At the r2SCAN meta-GGA level, SnAg2BaS4 in #23 shows an energy of formation of -0.93 eV per atom. According to r²SCAN0, post-perovskite calcium iridate (remark: in its own antiferromagnetic order) has a net moment of 0.00 μB per atom. In experiments on CaIrO3 (Cmcm), the saturation moment per atom is 0.008 μB (polycrystal, 5 K, SQUID magnetometry). At the AM05 level, Co3V in #194 shows a spin moment of V of 0.00 μB and a spin moment of Co of 0.00 μB. At the r²SCAN+rVV10 level, GdVO4 in I41/amd shows a lattice constant a of 7.186 Å and a lattice constant c of 6.330 Å. As measured, it has a = 7.19, c = 6.33 Å (X-ray diffraction).